Simulation summary

| Formula | Symmetry | System | Method | Remark | Result | measured |
|---|---|---|---|---|---|---|
| ScGeBiTe4 | - | two-dimensional crystal, +0.75% in-plane biaxial strain | vdW-DF2 | - | harmonic mean of the directional hole effective masses 0.660 m_e; strain energy per atom 0.669 meV atom⁻¹; mean in-plane stress (σ_xx + σ_yy)/2 (negative in compression) 0.671 N/m | - |
| Sr3PbO4 | #221 | - | TM | - | CBM effective mass 0.32 m_e | - |
| C12H8AgN5O3 | C2 | at 6 GPa | HSE06+D3 | - | computed direct band gap 2.871 eV | - |
| Sc2Te3 | #70 | - | hybrid DFT (HSE06) | - | lattice parameter a 8.304 angstrom; unit-cell edge length b 11.71 angstrom; c lattice constant 24.78 angstrom; ρ 5.212 g/cc; average distance from each atom to its closest neighbor 2.904 angstrom; smallest first-neighbour distance of tellurium 2.900 angstrom | a = 8.222, b = 11.629, c = 24.608 Å (298 K, diffraction, on the paper's own axes); Sc2Te3 (phase not stated): density 5.29 g/cm³ |
| ScNi2Pt2Au | #44 | - | hybrid DFT (HSE06) | - | density of states N(E) averaged over approximately E_F ± 0.2 eV 0.415 states/eV per atom | - |
| NbCo8 | I4/mmm | on the lattice of NbRu8 | BEEF-vdW | - | magnetization M 1.26 μB/atom | - |
| Nb2WReS8 | Pmm2 | Pmm2 order with 57% unlike pairs | rVV10 | - | density of states N(E) averaged over approximately E_F ± 0.4 eV 0.295 states/eV per atom; energy measured from that of the Pmm2 ordering with an unlike-pair fraction of 0% -95.38 meV atom⁻¹ | - |
| SnTe2 | P63mc | - | r2SCAN+rVV10 | - | lattice parameter a 4.158 angstrom; c lattice constant 12.79 angstrom; ρ 6.488 g/cc; average distance from each atom to its closest neighbor 2.969 angstrom; smallest first-neighbour distance of tin 2.965 angstrom; longest Sn–X distance (X = first-shell neighbor) 2.977 angstrom | - |
| FeBr3 | #148 | - | HISS | not the ground state | largest local spin magnetic moment μ_spin 4.149 Bohr magnetons | ordered moment 4.9 μB (single crystal, for Fe, 4.8 K, single-crystal neutron diffraction) |
| Ge5C3 | #115 | - | TPSS | - | R at 589 nm 34.65 %; refractive index at 589 nm 3.136; imaginary refractive index (589 nm) 1.444; refractive index at 193 nm 1.256; imaginary refractive index (193 nm) 2.801 | - |
| CdSiP2 | #122 | uniaxial strain ∥ [110]: -2.4%, transverse dimensions constant | hybrid DFT (HSE06) | - | CBM effective mass 0.32 m_e | - |
| PdCu2Te6 | #162 | +1.5% (0001) biaxial strain | DFT (PBEsol) | - | cell volume per atom 23.4 A^3/atom | - |
| LaIrFeB2 | I-4m2 | - | DFT (PBEsol) | - | ΔE_f -0.54 eV atom⁻¹ | - |
| Ba4Mg3Al | #123 | - | DFT (r2SCAN) | - | elastic stiffness constant C33 25.66 GPa; elastic stiffness constant C44 19.56 GPa; Poisson's ratio (Hill) 0.223; aggregate compressional wave velocity V_P 3.227 km s⁻¹; isotropic aggregate V_S 1.928 km s⁻¹; Debye temperature from elastic constants 185.3 K | - |
| Bi2AsSe2 | C2/m | at 4 GPa | HSE06+D3(BJ) | - | computed direct band gap 0.343 eV | - |
| Mo3Mn5 | #123 | - | LDA (VWN) | - | density of states N(E) averaged over approximately E_F ± 0.2 eV 1.460 states/eV per atom; spin polarisation in the vicinity of the Fermi level 48.20 %; largest local spin magnetic moment μ_spin 1.568 Bohr magnetons | - |
| Ge2Mg2S3Te | #8 | - | PET-MAD-S 1.6 (machine-learned potential) | - | bulk modulus B 47 GPa | - |
| HfSn3SSe7 | #156 | - | rVV10 | - | ΔE_f -0.56 eV atom⁻¹ | - |
| HfNiSi3 | P2/m | +0.8% biaxial strain in the (100) plane | DFT (r2SCAN) | - | density of states N(E) averaged over approximately E_F ± 0.2 eV 0.176 states/eV per atom; strain energy per atom 1.961 meV atom⁻¹; mean in-plane normal stress in the tension-positive convention 2.719 GPa | - |
| TiPtSi2 | Pmmm | -3% uniaxial strain along [010] | DFT (r2SCAN) | - | density of states N(E) averaged over approximately E_F ± 0.2 eV 0.517 states/eV per atom; Fermi velocity averaged over the Fermi surface 5.201 10⁵ m/s; strain energy per atom 1.977 meV atom⁻¹; applied uniaxial stress (σ > 0 for tension) -1.674 GPa | - |
| Ti2Ir5Mn | Amm2 | - | DFT (PBEsol) | - | ΔE_f -0.61 eV atom⁻¹ | - |
| HfIrIn5 | #123 | - | vdW-DF-C09 | - | ΔE_f -0.09 eV atom⁻¹ | - |
| K3BP2 | #15 | - | WC | - | harmonic mean of the directional hole effective masses 1.140 m_e | - |
| Ga4P2AsSb | #156 | -1.5% (0001) biaxial strain | N12 | - | cell volume per atom 22.0 A^3/atom | - |
| Ba3BiAs4 | Immm | - | optB88-vdW | - | VRH shear modulus G 17.86 GPa; Hill-averaged Young's modulus 46.37 GPa; Poisson's ratio (Hill) 0.298; aggregate compressional wave velocity V_P 3.366 km s⁻¹; isotropic aggregate V_S 1.805 km s⁻¹; Debye temperature from elastic constants 183.7 K | - |
| CHN | I4mm | at 2 GPa | rMGGAC | - | optical absorption threshold at 10 per micron 7.388 eV; R at 589 nm 5.529 %; refractive index at 589 nm 1.615; imaginary refractive index (589 nm) 0.000; refractive index at 193 nm 1.949; imaginary refractive index (193 nm) 0.000 | - |
| PuGa2 | P6/mmm | +1.5% biaxial strain in the (11-20) plane | DFT (LDA) | - | density of states N(E) averaged over approximately E_F ± 0.2 eV 2.437 states/eV per atom; Fermi velocity averaged over the Fermi surface 1.236 10⁵ m/s; spin polarisation in the vicinity of the Fermi level 72.76 %; largest local spin magnetic moment μ_spin 5.123 Bohr magnetons | - |
| Ta2WMoCo8 | P3m1 | - | EAM (force field) | - | cell volume per atom 12.9 A^3/atom | - |
| CoAsO4 | Pnc2 | - | rev-vdW-DF2 | - | cell volume per atom 9.0 A^3/atom | - |
| perovskite TlMnF3 | - | ε_[001] = -2%, uniaxial | AM05 | - | largest local spin magnetic moment μ_spin 4.506 Bohr magnetons | unstrained TlMnF3 (Pm-3m): ordered moment 4.9 μB (for Mn, neutron powder diffraction) |
| GeSnPAs | #24 | - | hybrid DFT (HSE06) | - | computed band gap 0.00 eV | - |
| Tl2VSCl5 | #107 | +3% (001) biaxial strain | DFT (PBEsol) | - | cell volume per atom 24.4 A^3/atom | - |